2H-WSe2 in P63/mmc by LDA+SOC -> elastic constant C13 12.41 GPa, elastic constant C33 52.04 GPa, elastic constant C44 20.89 GPa, Poisson's ratio (Hill) 0.187 [lab value: WSe2 (2H, P63/mmc): C33 = 52.1 GPa (few layers, 300 K, Raman spectroscopy with linear chain analysis), C44 = 18.6 GPa (few layers, 300 K, Raman spectroscopy with linear chain analysis)]
InPO3 in R3m by rev-vdW-DF2 -> elastic constant C13 55.23 GPa, elastic constant C33 194.8 GPa, elastic constant C44 12.14 GPa, Poisson's ratio (Hill) 0.349
ordered Cs0.5Na0.5I in P-3m1 by PBE -> elastic constant C13 7.19 GPa, elastic constant C33 24.31 GPa, elastic constant C44 6.54 GPa, Poisson's ratio (Hill) 0.303, longitudinal wave velocity of the polycrystalline aggregate 2.183 km s⁻¹, shear sound speed (polycrystalline) 1.160 km s⁻¹
ordered MgBeTe0.5Se1.5 in R3m by PBEsol -> elastic constant C13 32.43 GPa, elastic constant C33 121.7 GPa, elastic constant C44 16.51 GPa, Poisson's ratio (Hill) 0.315, longitudinal wave velocity of the polycrystalline aggregate 4.598 km s⁻¹, shear sound speed (polycrystalline) 2.389 km s⁻¹